Calculated properties

## ScGaO3 (space group #155)
r2SCAN results
remark: doubtful: it includes the strain energy of another functional's geometry
energy relative to the R3c ordering: 16.72 meV per atom

## 24R-SiC (space group #160)
PET-OMat-S+D3(BJ) (machine-learned potential) results
mean atomic volume: 10.3 Å3/atom
measured: volume 10.37 Å³/atom (24-layer polytype, diffraction)

## AgTaO3 (space group #221), under biaxial strain of -3% in the (001) plane
CHGNet 0.3.0 (machine-learned potential) results
ΔE vs. the undeformed cell: 33.99 meV per atom
mean in-plane normal stress in the tension-positive convention: -15.02 GPa

## Si3Ge5 (space group #215)
GFN1-xTB (tight binding) results
compression modulus: 74 GPa

## Ta4NbHfC4 (space group #12)
PET-OMat-S (machine-learned potential) results
minimum optical phonon frequency ω_min at the Γ point (imaginary modes negative): 89.52 1/cm

## Fe5Co4Pt2Ni3 (space group P4mm), -1.5% uniaxial strain along [001]
EAM (force field) results
mean atomic volume: 11.5 Å3/atom

## Y3InN4 (space group #221)
r²SCAN0 results
calculated energy band gap: 1.27 eV

## HfZrO4 (space group #11), uniaxial strain ∥ [100]: +0.5%
PBEsol results
mean atomic volume: 11.0 Å3/atom

## LuTaO4 (space group #31)
PBE results
mean atomic volume: 21.3 Å3/atom
measured: LuTaO4 (P2/c): volume 11.92 Å³/atom (diffraction)

## SbCl3 (space group #148)
PET-OMAD-S+D3(BJ) (machine-learned potential) results
mean atomic volume: 29.2 Å3/atom

## orthorhombic tridymite (SiO2) (space group #20), uniaxial strain ∥ [100]: +1.5%
Tersoff (force field) results
ΔE vs. the undeformed cell: 0.806 meV per atom
uniaxial normal stress (compression negative): 1.085 GPa

## CuAu-ordered Ga2AsSb
PET-OMat-S (machine-learned potential) results
mean atomic volume: 26.9 Å3/atom